| crystal | space group | system | theory | remark | result | measured |
|---|---|---|---|---|---|---|
| Ga2AlSb3 | Cm | - | DFT (PBEsol) | - | average Sb-site bond length (4 nearest neighbors) 2.656 Å | - |
| CsPbSnCl5 | Fmmm | - | MACE-MPA-0 (machine-learned potential) | - | E_form -1.5 eV/atom | - |
| TbCo2Ni3 | Cmmm | -2% biaxial strain in the (100) plane | PET-OMat-S (machine-learned potential) | - | volume 13 Å³ per atom | - |
| NbTi3O8 | P2/m | -0.5% biaxial strain in the (010) plane | DFT (PBEsol) | - | calculated band gap E_g 0.0 eV | - |
| Li2CdPd | Fm-3m | - | r2SCAN meta-GGA | without LO-TO splitting | highest optical phonon frequency at Γ 400 cm^-1 | - |
| MgS | P3m1 | - | DFT (PBE) | - | calculated band gap E_g 3.4 eV | - |
| BaSrZr2O6 | Imm2 | - | HSE06 hybrid DFT | - | calculated band gap E_g 5.1 eV | - |
| Sr2Mn2Pb | Pbam | - | DFT (PBE) | - | magnetic moment 0.0 μB/atom | - |
| HfZrN2 | P-6m2 | - | vdW-DF-C09 | - | density of states within about 0.2 eV of the Fermi energy 0.262 states/eV per atom | - |
| PbVO2S | P4/mmm | at 6 GPa | BLYP | - | density of states within about 0.2 eV of the Fermi energy 0.320 states/eV per atom; spin polarization near the Fermi level 71.95 %; highest spin magnetic moment among all atomic sites 1.016 μB | - |
| Ga2AlPAs2 | Pm | +2% biaxial strain in the (001) plane | DFT (PBEsol) | - | electron effective mass 0.16 m_e | - |
| Li4CoO3 | Cc | - | r2SCAN meta-GGA | - | magnetic moment 0.4 μB/atom | - |
| ReWMo2O12 | I4mm | +2.4% uniaxial strain along [001], other dimensions held | DFT (PBEsol) | doubtful | density of states within about 0.4 eV of the Fermi energy 0.142 states/eV per atom; elastic strain energy 3.717 meV per atom | - |
| HfZrTi2O8 | C222 | +1% uniaxial strain along [010] | DFT (PBEsol) | - | cell parameter a 5.474 Å; lattice parameter b 10.19 Å; lattice constant c 5.474 Å; density ρ 5.369 g/cm^3; ⟨d_NN⟩ 1.981 Å; minimum first-shell coordination distance d_min of O 1.973 Å | - |
| fluorite-type MgF2 | Fm-3m | - | HSE06@PBE | - | calculated min. direct gap 9.334 eV | MgF2 (P42/mnm): optical gap = 11.8 eV (single crystal) |
| MgAgZnSn | F-43m | - | DFT (PBEsol) | - | density of states within about 0.2 eV of the Fermi energy 0.464 states/eV per atom; average v_F 10.36 10⁵ m/s | - |
| Hf3TiO8 | Amm2 | - | DFT (PBEsol) | doubtful | directionally averaged hole effective mass (harmonic mean) 1.521 m_e | - |
| TaMoS4 | - | 2D form, +1% uniaxial strain in its plane, at right angles to a shortest lattice vector | DFT (PBEsol) | - | calculated band gap E_g 0.0 eV | - |
| Sn3O | P312 | - | MACE-MPA-0 (machine-learned potential) | - | E_form -0.4 eV/atom | - |
| Ga2BAs3 | P3m1 | - | MACE-MPA-0 (machine-learned potential) | - | lowest optical-branch frequency at the BZ center (negative for an imaginary mode) 57.85 cm^-1 | - |
| Nb5VN3 | Cm | -1.5% biaxial strain in the (001) plane | DFT (PBE) | - | cell parameter a 5.158 Å; lattice parameter b 8.982 Å; lattice constant c 4.990 Å; density ρ 8.012 g/cm^3; ⟨d_NN⟩ 2.092 Å; minimum first-shell coordination distance d_min of Nb 2.117 Å | - |
| NdFeNi4 | P-6m2 | -3.6% uniaxial strain along [0001], other dimensions held | DFT (PBEsol) | - | density of states within about 0.2 eV of the Fermi energy 3.053 states/eV per atom; spin polarization near the Fermi level 51.51 %; highest spin magnetic moment among all atomic sites 2.820 μB; elastic strain energy 17.55 meV per atom; uniaxial normal stress (compression negative) -12.03 GPa | - |
| PbRu2HfO6 | P4/mmm | - | DFT (PBEsol) | - | volume 12 Å³ per atom | - |
| Ni4GeSi3 | R3 | +2.4% biaxial strain in the (0001) plane, other dimensions held | PET-OMat-S (machine-learned potential) | - | elastic strain energy 14.18 meV per atom; mean in-plane stress σ_∥ (positive = tensile) 7.453 GPa | - |
| PtPdSi2 | Pmc21 | - | DFT (PBE) | - | E_form -0.6 eV/atom | - |
| SnPb4Si | P3m1 | - | optB88-vdW | - | calculated band gap E_g 0.0 eV | - |
| anatase TiO2 | - | +2% biaxial strain in the (001) plane, other dimensions held | DFT (PBEsol) | - | elastic strain energy 12.80 meV per atom; mean in-plane stress σ_∥ (positive = tensile) 9.032 GPa | - |
| Al3BSb2As2 | Pmm2 | - | DFT (PBE) | without LO-TO splitting | highest optical phonon frequency at Γ 510 cm^-1 | - |
| cubic AgTaO3 | - | -2% biaxial strain in the (001) plane | GW (G₀W₀@PBE) | - | calculated min. direct gap 3.616 eV | - |
| ScInN2 | R-3m | -0.5% biaxial strain in the (0001) plane | DFT (PBE) | - | strain component in the direction normal to (0001) 0.248 % | - |
| Na4Br3Cl | Pm-3m | - | DFT (PBEsol) | without LO-TO splitting | highest optical phonon frequency at Γ 172 cm^-1 | - |
| Al2O3 | R-3 | - | PBE0 | - | calculated min. direct gap 8.526 eV | Al2O3 (R-3c): band gap = 8.8 eV |